{"compound": "Ag1 As4 Cu1 La2", "space_group": "P4̄m2", "system": "fixed La₂AgCuSb₄ cell", "method": "PBEsol", "density of states within about 0.2 eV of the Fermi level [states/eV per atom]": 0.431}
{"compound": "LiNbO3-type InFeO₃", "method": "SevenNet-l3i5 (machine-learned potential)", "remark": "not the ground state", "volume [Å³ per atom]": 11.8, "measured": "InFeO3 (P63/mmc): volume 11.67 Å³/atom (296 K, diffraction)"}